Measurements on BFe14Y2 (P42/mnm) find a volume of 13.54 Å³/atom (diffraction). When BFe14Y2 [P42/mnm] is calculated with r2SCAN0, the volume per atom is 14 A^3/atom.
As measured, InO4V (Cmcm) has a volume of 13.53 Å³/atom (diffraction). When InO4V-III is calculated with B3LYP, the volume per atom is 14 A^3/atom.
When B4Y (P4/mbm) is measured, the volume is 10.16 Å³/atom (diffraction). We ran BEEF-vdW on B4Y [P4/mbm] and found that its volume per atom is 10 A^3/atom.
Measurements on B2Tb (P6/mmm) find a volume of 12.20 Å³/atom (diffraction). When B2Tb [P6/mmm] is calculated with DFT-PBE, the volume per atom is 12 A^3/atom.
Experimentally, Sn2S3 (Pnma) has a volume of 23.28 Å³/atom (diffraction). When ottemannite Sn2S3 [Pnma] is calculated with PET-OMATPES (a learned potential that was trained on r2SCAN), at its own relaxed structure and not DFT's, the volume per atom is 25 A^3/atom.
As measured, Gd5Si3 (P63/mcm) has a volume of 25.19 Å³/atom (diffraction). When Gd5Si3 [P63/mcm] is calculated with HSEsol, the volume per atom is 25 A^3/atom.
Measurements on CaCl2 (Pnnm) find a volume of 28.09 Å³/atom (diffraction). When orthorhombic CaCl2 [Pnnm] is calculated with B3LYP, the volume per atom is 30 A^3/atom.
We ran PBE0 on YNiC2 [Amm2] and found that its volume per atom is 12 A^3/atom.
When Br5RbSn2 [I4/mcm] is calculated with DFT-PBE, the volume per atom is 35 A^3/atom.
When B2 AlIr [Pm-3m] is calculated with PBE+D3, the volume per atom is 13 A^3/atom.
When CdFe2O4 spinel ferrite is calculated with r2SCAN+D3, the volume per atom is 12 A^3/atom.
When Fe3C-type Pd3Si is calculated with DFT-PBEsol, the volume per atom is 14 A^3/atom.
We ran r2SCAN+D4 on CaO6V2 [C2/m] and found that its volume per atom is 14 A^3/atom.
As measured, Fe3Pt (Pm-3m) has a volume of 12.97 Å³/atom (diffraction). When L12 Fe3Pt [Pm-3m] is calculated with MS2, the volume per atom is 13 A^3/atom.
We ran r2SCANh on P2S6Zn2 [C2/m] and found that its volume per atom is 21 A^3/atom.
When TlBiTe2 [R-3m] is calculated with rev-vdW-DF2, the volume per atom is 35 A^3/atom.
In the lab, Ga2O4Sr (P21/c) shows a volume of 14.42 Å³/atom (diffraction). When Ga2O4Sr [P21/c] is calculated with BLYP, the volume per atom is 15 A^3/atom.
When PdSe (P42/mbc) is measured, the volume is 19.50 Å³/atom (153 K, diffraction). We ran DFT-PBEsol on PdSe [P42/mbc] and found that its volume per atom is 20 A^3/atom.
Experimentally, AgGdGe (P-62m) has a volume of 20.92 Å³/atom (diffraction). We ran BLYP on AgGdGe [P-62m] and found that its volume per atom is 23 A^3/atom.
Measurements on NaBr (Fm-3m) find a volume of 26.65 Å³/atom (305 K, diffraction). We ran LAK on rock-salt NaBr [Fm-3m] and found that its volume per atom is 26 A^3/atom.
As measured, Na2Se (Fm-3m) has a volume of 26.31 Å³/atom (diffraction). When antifluorite Na2Se is calculated with DFT-PBE, the volume per atom is 27 A^3/atom.
When Nb2C [Pnma] is calculated with optB88-vdW, the volume per atom is 14 A^3/atom.
Measurements on KClO3 (P21/m) find a volume of 17.05 Å³/atom (diffraction). When monoclinic KClO3 [P21/m] is calculated with SCAN, the volume per atom is 17 A^3/atom.
In experiments on HgO4S (Pmn21), the volume is 12.59 Å³/atom (diffraction). We ran vdW-DF3-opt2 on HgO4S [Pmn21] and found that its volume per atom is 13 A^3/atom.